Au2CsCl3 (Cmcm, orthorhombic); GGA-PBE; cell volume per atom: 33 Å^3/atom
CsCu2Br3 (Cmcm); GGA-PBE; m_e*: 0.35 m0
ZnNiMg (Imma, orthorhombic); SevenNet-l3i5 (machine-learned potential); ΔE_f: -0.3 eV/atom
AlCu3Ni (R3m, rhombohedral); PET-OMat-S (machine-learned potential); cell volume per atom: 12 Å^3/atom
Al2InN3 (P3m1, trigonal), -3% biaxial strain in the (0001) plane; DFT-LDA; strain energy: 26.95 meV/atom; ⟨σ_∥⟩ (tension positive): -12.79 GPa
FeCo2Pt (P2/m); GGA-PBEsol; cell volume per atom: 12 Å^3/atom
ScGdO3 (Pnma, orthorhombic), +0.8% uniaxial strain along [010]; GGA-PBEsol; cell volume per atom: 12 Å^3/atom [measured: unstrained ScGdO3 (Pnma): volume = 12.47 Å³/atom (diffraction)]
WSnNa2O6 (R-3, rhombohedral); r²SCAN; m_e*: 0.68 m0
Mo6SiAs (Pm-3, cubic); WC (remark: doubtful: it includes the strain energy of another functional's geometry); ΔE_f: -0.2 eV/atom
Mo2W2ZrHf (Imm2, orthorhombic), at 3 GPa; GGA-PBEsol; cell volume per atom: 18 Å^3/atom
AlInSc2N4 (Cmmm, orthorhombic), +2% uniaxial strain along [100]; GW (G0W0@PBE); calculated band gap E_g: 1.8 eV
Ga5P2As2Sb (R3m, rhombohedral), -2.4% biaxial strain in the (10-10) plane, other dimensions held; GGA-PBE; strain energy: 13.99 meV/atom; ⟨σ_∥⟩ (tension positive): -4.041 GPa